1. IrO6ScSr3 (space group R-3c, no. 167), temperature: 300 K: r²SCAN lattice thermal conductivity (a) 4.9 W/(m K), lattice thermal conductivity (b) 4.9 W/(m K), lattice thermal conductivity (c) 9.0 W/(m K)
2. GdMoN3 (space group C2/c, no. 15), temperature: 300 K: r²SCAN lattice thermal conductivity (a) 4.3 W/(m K), lattice thermal conductivity (b) 3.3 W/(m K), lattice thermal conductivity (c) 6.4 W/(m K)
3. N2S2SeY4 (space group C2/m, no. 12), temperature: 600 K: r²SCAN lattice thermal conductivity (a) 2.7 W/(m K), lattice thermal conductivity (b) 5.0 W/(m K), lattice thermal conductivity (c) 3.0 W/(m K)
4. AlO4W (space group C2/m, no. 12), temperature: 600 K: r2SCAN+U lattice thermal conductivity (a) 11 W/(m K), lattice thermal conductivity (b) 19 W/(m K), lattice thermal conductivity (c) 11 W/(m K)
5. Mn2RhSe4 (space group Cm, no. 8), temperature: 300 K: r²SCAN (remark: metallic, and in good metals electrons carry most of the heat; the lattice part leaves out scattering by electrons, so may be too high) lattice thermal conductivity (a) 1.4 W/(m K), lattice thermal conductivity (b) 2.5 W/(m K), lattice thermal conductivity (c) 1.6 W/(m K)
6. GaN3Sr3 (space group P6_3/m, no. 176), temperature: 300 K: r²SCAN lattice thermal conductivity (a) 4.5 W/(m K), lattice thermal conductivity (b) 4.5 W/(m K), lattice thermal conductivity (c) 6.8 W/(m K)
7. ordered Ba0.75Sr0.25Te (space group Cmmm, no. 65), temperature: 300 K: r2SCAN+rVV10 lattice thermal conductivity 6.1 W/(m K), isotopically pure lattice thermal conductivity 6.2 W/(m K), lattice thermal conductivity in 100 nm grains 4.1 W/(m K), lattice thermal diffusivity 6.2 mm²/s, isochoric heat capacity 0.98 MJ/(m³ K), heat capacity weighted anharmonic linewidth percent of frequency 0.94
8. AgGaS2 (space group Pna2_1, no. 33), temperature: 300 K: r²SCAN lattice thermal conductivity (a) 0.95 W/(m K), lattice thermal conductivity (b) 0.97 W/(m K), lattice thermal conductivity (c) 0.98 W/(m K) [measured: AgGaS2 (I-42d): thermal conductivity 1.5 W/(m K) (in the basal plane, 300 K), thermal conductivity 1.4 W/(m K) (along c, 293 K)]
9. G-phase Al12Mn, temperature: 600 K: r²SCAN (remark: metallic, and in good metals electrons carry most of the heat; the lattice part leaves out scattering by electrons, so may be too high) lattice thermal conductivity 3.0 W/(m K), isotopically pure lattice thermal conductivity 3.0 W/(m K), lattice thermal conductivity in 100 nm grains 2.7 W/(m K), lattice thermal diffusivity 1.2 mm²/s, isochoric heat capacity 2.52 MJ/(m³ K), heat capacity weighted anharmonic linewidth percent of frequency 3.3
10. CdCu2Se2SiTe2 (space group Fmm2, no. 42), temperature: 600 K: r2SCAN+rVV10 lattice thermal conductivity (a) 1.6 W/(m K), lattice thermal conductivity (b) 1.5 W/(m K), lattice thermal conductivity (c) 1.3 W/(m K)
11. Cu2Ga2STe3 (space group C2, no. 5), temperature: 300 K: r2SCAN+rVV10 lattice thermal conductivity 8.0 W/(m K), isotopically pure lattice thermal conductivity 8.2 W/(m K), lattice thermal conductivity in 100 nm grains 3.8 W/(m K), lattice thermal diffusivity 5.0 mm²/s, isochoric heat capacity 1.60 MJ/(m³ K), heat capacity weighted anharmonic linewidth percent of frequency 1.3
12. CrNdO3 (space group Pnma, no. 62), temperature: 600 K: r2SCAN+U lattice thermal conductivity (a) 3.9 W/(m K), lattice thermal conductivity (b) 4.4 W/(m K), lattice thermal conductivity (c) 4.6 W/(m K)